Simulation summary

GaPdMn2N (P4/mmm) by PBEsol (remark: not the ground state) => net spin moment 0.83 Bohr magnetons per atom
C5H8NO3PS (P21/c) by HSE06+D3(BJ) => lowest ω_opt(Γ) (< 0 if imaginary) 48.39 cm^-1
Ti3Mo5 (P4/mmm), (110) in-plane biaxial strain of +1.2% by EAM (force field) => strain energy 4.729 meV per atom, average in-plane stress (σ_xx + σ_yy)/2 (tensile > 0) 3.807 GPa
TiMoP2 (P63/mmc) by PBEsol => ΔH_f -1.01 eV/atom
TaTiN (P4/nmm) by r²SCAN => electronic density of states near the Fermi level (within about 0.2 eV) 0.774 states/eV per atom, polycrystalline shear modulus in the Voigt-Reuss-Hill approximation 117.9 GPa, modulus of elasticity (Hill average) 300.6 GPa, elastic constant C11 434.3 GPa, elastic constant C12 194.0 GPa, elastic constant C13 172.3 GPa
cooperite (platinum(II) sulfide) by rSCAN => calculated direct gap E_g,dir 0.712 eV [experiment: optical gap = 0.8 eV (tetragonal, B17, polycrystal)]
YB6 (yttrium hexaboride) (Pm-3m) by HSE06 => elastic constant C33 485.4 GPa, elastic constant C44 41.72 GPa, Poisson's ratio (Hill) 0.288, longitudinal wave velocity of the polycrystalline aggregate 8.938 km/s, shear sound speed (polycrystalline) 4.880 km/s, θ_D from the mean sound velocity 759.4 K [experiment: Debye temperature = 706 K (CaB6-type cubic, single crystal, calorimetric, low-temperature specific heat)]
In4Al2N5Sb (P3m1) by rev-vdW-DF2 => atomic volume 16.4 A^3/atom
Fe6C3N2 (R-3m) by r²SCAN => lattice parameter a 3.164 Å, unit-cell parameter c 34.47 Å, mass density 6.655 g/cm3, nearest-neighbor distance averaged over all atoms 1.828 Å, minimum distance from C to its nearest neighbors 1.828 Å, maximum distance from C to its first-shell neighbors 1.999 Å
TiRu4In (F-43m) by PBEsol+DMFT => largest lasting magnetic moment of any d shell in the paramagnetic regime 0.200 μ_B, maximum short-time (τ = 0) d-shell moment 1.594 μ_B, effective mass enhancement 1.258
CuAu-ordered InGaP2 (P-4m2), +2.4% biaxial strain in the (001) plane, other dimensions held by mBJ => directionally averaged hole effective mass (harmonic mean) 0.267 m_0
Sc2Fe2CSn2 (C2/m), non-spin-polarized by r²SCAN => lattice parameter a 10.80 Å, unit-cell edge length b 3.614 Å, unit-cell parameter c 7.092 Å, mass density 6.425 g/cm3, nearest-neighbor distance averaged over all atoms 2.168 Å
Co2Ni3 (Immm) by BEEF-vdW => calculated E_gap 0.00 eV
Rb2TiWN4 (I-4), +2% biaxial strain in the (001) plane by HISS+SOC => electron effective mass 0.56 m_0
NbO-type molybdenum mononitride by HSE06 (remark: doubtful: it includes the strain energy of another functional's geometry) => total-energy difference E − E_P63/mmc 67.02 meV per atom
C3H5ClN2O (P21/c) by HSE06+D3 => atomic volume 10.6 A^3/atom [experiment: volume = 10.48 Å³/atom (173 K, diffraction)]
Rb2Ga2As2O (C2/m) by PBEsol => polycrystalline shear modulus in the Voigt-Reuss-Hill approximation 21.79 GPa, modulus of elasticity (Hill average) 53.42 GPa, median photon energy of the optical transitions 3.986 eV, Poisson's ratio (Hill) 0.226, longitudinal wave velocity of the polycrystalline aggregate 3.615 km/s
CsRbAgSb (P21/m) by MACE-MPA-0 (machine-learned potential) => ΔH_f -0.39 eV/atom
HfZrVS6 (P3m1) by rev-vdW-DF2 => lattice parameter a 3.526 Å, unit-cell parameter c 17.13 Å, mass density 4.619 g/cm3, nearest-neighbor distance averaged over all atoms 2.496 Å, maximum distance from S to its first-shell neighbors 2.541 Å
MgTa2O6 (P42/mnm), +3% uniaxial strain along [110] by DD-RSH-CAM => calculated E_gap 5.38 eV [experiment: MgTa2O6 (P42/mnm): optical gap = 4.28 eV (at an unstated temperature, from the absorption edge in transmission, on a single crystal)]
WPt5 (P4/mmm), external pressure of 4 GPa by LDA => calculated E_gap 0.00 eV
La4Pb2O (I4/mmm), in the unit cell of La4Sn2O by BEEF-vdW => calculated E_gap 0.00 eV
Mg2AsP7 (P1), uniaxially strained by -3% along [001], zero transverse strain by B3LYP => calculated direct gap E_g,dir 1.656 eV
Hf3Au5 (P4/mmm) by r²SCAN => electronic density of states near the Fermi level (within about 0.2 eV) 0.481 states/eV per atom